In3Ru (No. 136) | r²SCAN | net magnetic moment μ: 0.00 Bohr magnetons per atom
Ga16Ni7Ti6 (No. 225) | BEEF-vdW | volume per atom: 14.7 Å^3/atom
Ce3O16Zr5(221) (No. 21) | r²SCAN | surface energy per unit area: 1.07 J m⁻²
CaCuSi2 (No. 63) | r²SCAN | net magnetic moment μ: 0.00 Bohr magnetons per atom
ZrN (P63/mmc) | GGA-PBEsol | density: 7.41 g/cm3 | density of states at the Fermi energy: 0.13 per eV per atom [experiment: ZrN (B1, Fm-3m): density 7.3 g/cm³ (X-ray)]
Ge2LiNi2Y (No. 164) | r²SCAN | density: 6.42 g/cm3 | E_compound − E_competing phases: -9 meV per atom | cohesive energy (E_coh): 4.43 eV per atom | density of states at the Fermi energy: 0.49 per eV per atom
GeNa3Te3 (No. 14) | r2SCAN+rVV10 | elongation ratio of the Wulff shape: 1.06 | flatness of the equilibrium crystal shape: 1.077 | Wulff area fraction of the main facet family: 31 % | weighted surface energy of the Wulff shape: 0.30 J m⁻² | formation energy of a 5 nm nanoparticle: -0.700 eV per atom | sphericity of the Wulff shape: 0.91
FeB-type PtY | r²SCAN | ΔHf: -1.35 eV per atom [experiment: formation enthalpy -208 kJ/mol (powder, direct synthesis calorimetry at 1473 K)]
Bi2SbTe3 (No. 164), neutral tellurium vacancy defect | r2SCAN+rVV10 | change in net spin moment caused by a single vacancy: 0.00 Bohr magnetons
As4MgSn2Zn (No. 82), interstitial oxygen | the study of a defect (r2SCAN+rVV10, against HSE06's band edges) | defect formation energy for a midgap Fermi level, minimized over the allowed atomic chemical potentials: 3.18 eV | energy to form the interstitial from its elemental reservoir at a mid-gap Fermi level: -1.47 eV
CuGaTe4Zn2(001) (No. 121) | r2SCAN+rVV10 | surface energy per unit area: 0.59 J m⁻²
Y4Mo4O11 (Pbam), (110) surface | r²SCAN (remark: may be polar) | surface energy per unit area: 1.66 J m⁻²